Computed values

With GGA-PBE, we obtain for hexagonal MnO3Y (space group P63cm) a computed bandgap energy of 0.61 eV. Measurements on it find an optical gap of 1.35 eV (powder, absorption edge). Calculations on KAg2PS4 (space group I-42m) (on the r2SCAN structure) with evGW0 yield a computed bandgap energy of 2.68 eV. In the lab, KAg2PS4 (I-42m) shows an optical gap of 2.92 eV (at an unstated temperature, from a Tauc plot). Calculations on zircon-type AsO4Y (space group I41/amd) with BLYP yield a computed bandgap energy of 3.67 eV. Calculations on monoclinic O4Os (space group C2/c) with HSE06, corrected for spin-orbit coupling yield a computed bandgap energy of 5.14 eV.